Calculated properties

## Ni4Al5 in I4/mmm
r2SCAN results
volume per atom: 12 Å³/atom

## wurtzite MgTe
HSE06 results
volume per atom: 34 Å³/atom
expt.: volume 33.00 Å³/atom (diffraction)

## BiMg4Al5Te10 in P1
r2SCAN+rVV10 results
volume per atom: 32 Å³/atom

## Pd3Au2Hg2Cd4 in Cmmm
r2SCAN results
volume per atom: 18 Å³/atom